First-principles data

ZnCd2C3N6 (space group C2/m, no. 12), +2% (010) biaxial strain
functional: DFT (PBEsol)
volume: 12 Å³ per atom

InCu3O2 (space group R-3m, no. 166)
functional: MACE-MPA-0 (machine-learned potential)
volume: 16 Å³ per atom

La2PAs (space group R-3m, no. 166)
functional: rMS-RPBEl
volume: 29 Å³ per atom

Sr4BiTe2Br (space group I4/mmm, no. 139)
functional: PBEsol+D3
volume: 35 Å³ per atom

AlB2As3 (space group Cm, no. 8)
functional: DFT (r2SCAN)
volume: 17 Å³ per atom

CrNi3S4 (space group P-43m, no. 215)
functional: MACE-MPA-0 (machine-learned potential)
volume: 18 Å³ per atom

half-Heusler TiPtGe (space group F-43m)
functional: MS2
volume: 17 Å³ per atom

GaAl5N5P (space group P3m1, no. 156), +1% (0001) biaxial strain
functional: MACE-MPA-0 (machine-learned potential)
volume: 12 Å³ per atom

HfTiMoCu (space group Imm2, no. 44)
functional: DFT (r2SCAN)
volume: 16 Å³ per atom

KInS (space group P21/m), +1% biaxial strain in the (001) plane
functional: PET-OMat-S (machine-learned potential)
volume: 33 Å³ per atom

Ti3GeO8 (space group C222)
functional: DFT (LDA)
volume: 11 Å³ per atom

Hf2GeN (space group P6_3/mmc, no. 194)
functional: SevenNet-l3i5 (machine-learned potential)
volume: 15 Å³ per atom

Ge2Sn5Si (space group Cmm2, no. 35), -1.5% (001) biaxial strain
functional: DFT (r2SCAN)
volume: 31 Å³ per atom

inverse perovskite Ca3SnO, +0.75% (110) biaxial strain
functional: r²SCAN+D3(BJ)
volume: 22 Å³ per atom
experimental value: unstrained Ca3SnO (Pm-3m): volume = 22.59 Å³/atom (diffraction)

Ba3HgN2O (space group P4/mmm, no. 123)
functional: DFT (LDA)
volume: 22 Å³ per atom

Mg2Si (space group Fm-3m)
functional: DFT (PBEsol)
volume: 21 Å³ per atom
experimental value: volume = 21.22 Å³/atom (diffraction)

Ta8In (space group I4/mmm)
functional: DFT (PBEsol)
volume: 18 Å³ per atom

HgZn3Se2Te2 (space group R3m, no. 160), -1% strain applied along the [1-100] axis
functional: hybrid DFT (HSE06)
volume: 27 Å³ per atom

CaIn2TiO6 (space group R3, no. 146), 3 GPa
functional: DFT (r2SCAN)
volume: 12 Å³ per atom

FrCs2I3Cl6 (space group C2/m, no. 12)
functional: PET-MAD-S 1.6 (machine-learned potential)
volume: 36 Å³ per atom

GaAl2BP4 (space group Pmm2, no. 25), 4.5 GPa
functional: MS0
volume: 17 Å³ per atom

Ti2Au (space group I4/mmm, no. 139)
functional: DFT (PBEsol)
volume: 17 Å³ per atom

TiWAl (space group Cmcm, no. 63)
functional: hybrid DFT (HSE06)
volume: 16 Å³ per atom

Mg3ZnO4 (space group C2/m, no. 12), 4.5 GPa
functional: rigid-ion Morse (force field)
volume: 9 Å³ per atom

PtIn2 (space group Fm-3m, no. 225)
functional: HSEsol
volume: 21 Å³ per atom
experimental value: volume = 21.37 Å³/atom (diffraction)

ZrTiS4 (space group P-3m1, no. 164), -2.25% (0001) biaxial strain
functional: r²SCAN+rVV10
volume: 20 Å³ per atom

Cr3W5 (space group Im-3m, no. 229)
functional: DFT (r2SCAN)
volume: 14 Å³ per atom

YAuAgAl (space group F-43m, no. 216)
functional: revTPSS
volume: 19 Å³ per atom

cubic LaFeO3 (space group Pm-3m, no. 221)
functional: PET-OMat-S (machine-learned potential)
volume: 12 Å³ per atom
experimental value: LaFeO3 (Pnma): volume = 12.10 Å³/atom (50 K, diffraction)

YAu3P (space group P4mm, no. 99)
functional: mBEEF
remark: doubtful: it relaxed to a cell whose proportions differ from the given one's by over 8%
volume: 19 Å³ per atom

CaO3 (space group Aea2, no. 41)
functional: DFT (PBEsol)
volume: 12 Å³ per atom

Sc2InAlGaN5 (space group Cm, no. 8)
functional: DFT (PBEsol)
volume: 11 Å³ per atom